compound & space group & system & method & remark & result & lab value \\
\hline
ε-elemental iron & - & (10$\bar{1}$0) in-plane biaxial strain of +2.25%, no out-of-plane cell relaxation & EAM (force field) & without LO-TO splitting & highest Γ-point phonon frequency 235 1/cm & - \\
B2 NiAl & Pm$\bar{3}$m, cubic & - & AM05 & - & average volume per atom 12 A^3/atom & volume = 11.96 Å³/atom (diffraction) \\
Pt$_6$GeSi$_2$ & P$\bar{6}$, hexagonal & uniaxial strain ∥ [0001]: -2% & DFT-PBEsol & - & density of states N(E) averaged over approximately E$_F$ ± 0.2 eV 0.196 states/eV per atom; elastic strain energy 1.598 meV per atom; uniaxial stress (tension positive) -1.632 GPa & - \\
Heusler MnCo2Sb & Fm-3m & - & DFT (LDA) & - & total magnetic moment per atom 1.4 μB/atom & - \\
Bi$_2$Sr$_4$O & I4/mmm, tetragonal & - & HSE06@PBE & - & calculated E$_{gap}$ 1.5 eV & - \\
ordered Al$_{0.25}$In$_{0.75}$P & P$\bar{4}$3m, cubic & under uniaxial strain of +2% in the [110] direction, other dimensions fixed & DFT-PBEsol & - & calculated minimum direct energy gap 1.018 eV & Al0.25In0.75P (alloy, P63mc): band gap = 2.05 eV (nanostructure, 300 K, cathodoluminescence) \\
GaCrP & P-62m & +0.8% uniaxial strain along [1-100] & DFT-PBEsol & - & average volume per atom 13 A^3/atom & - \\
B$_2$NSb & P$\bar{6}$m2, hexagonal & - & DFT (LDA) & - & average volume per atom 15 A^3/atom & - \\
cadmium dibromide & - & 2D form & HSE06@PBE & - & calculated E$_{gap}$ 4.3 eV & - \\
PdSr$_2$O$_3$ & Immm, orthorhombic & (100) plane strained biaxially by +0.75% & DFT (r2SCAN) & without LO-TO splitting & highest Γ-point phonon frequency 597 1/cm & - \\
Pt$_5$La & P6/mmm, hexagonal & uniaxial strain ∥ [1$\bar{1}$00]: -1.6% & DFT (r2SCAN) & - & elastic strain energy 2.970 meV per atom; uniaxial stress (tension positive) -3.254 GPa & - \\
ordered Ge$_{1.5}$Si$_{1.5}$N$_4$ & Pm, monoclinic & uniaxial strain ∥ [100]: +1.5% & DFT-PBEsol & - & elastic strain energy 1.975 meV per atom; uniaxial stress (tension positive) 3.842 GPa & - \\